First-principles data

Measurements on GaAs (F-43m) find a longitudinal speed of sound of 5.15 km/s (acoustic velocity for backward Brillouin scattering), a transverse speed of sound of 3.35 km/s (single crystal, 300 K, piezoelectrically active shear mode) and a Debye temperature of 344 K (zincblende, 300 K). Within PBE+D3, zinc-blende GaAs (F-43m) is found to have an aggregate compressional wave velocity V_P of 4.976 km/s, a speed of sound (shear waves, polycrystal) of 2.914 km/s and a Debye temperature Θ_D from the average sound velocity of 334.3 K.
Within PBE, Au3CsS2 (#164) is found to have a theoretical E_gap of 2.35 eV.
D022 TiAl3 (I4/mmm) was studied in LDA, where its volume per atom equals 15.2 Å^3/atom.
Within RPBE, the (100) face of ordered Ga0.6Al0.4As (#44) (8.1 Å film) is found to have an electron affinity of 3.85 eV.
Na2NbO6Sb (#146) was studied in PBE, where its G_Hill equals 35.28 GPa, its polycrystalline Young's modulus (Hill) equals 91.36 GPa, its highest phonon frequency at q = 0 for the cell used in the calculation equals 691.9 1/cm, its alloy formation enthalpy from the R-3 parent compounds NaNbO3 and NaSbO3 equals 42.15 meV/atom, its isotropic Poisson ratio (VRH) equals 0.295 and its aggregate compressional wave velocity V_P equals 5.260 km/s.
Nb on the Hf site (Nb_Hf) in CHfMoO (#156) (25% Nb) was studied in r2SCAN, where its electronic density of states near the Fermi level (within about 0.4 eV) equals 0.361 states/eV per atom.
Experimentally, Cu3S4V (P-43m) has an optical gap of 1.3 eV (at an unstated temperature, by infrared absorption). sulvanite (Cu3S4V) was studied in B3LYP (remark: doubtful: the run may have ended in a false, metastable or unconverged electronic or spin state), where its theoretical E_gap equals 2.55 eV.
Within PET-OMat-S (machine-learned potential), ordered Si1.5Ge1.5N4 (#6) is found to have an alloy formation enthalpy from the P63/m parent compounds Si3N4 and Ge3N4 of 13.84 meV/atom.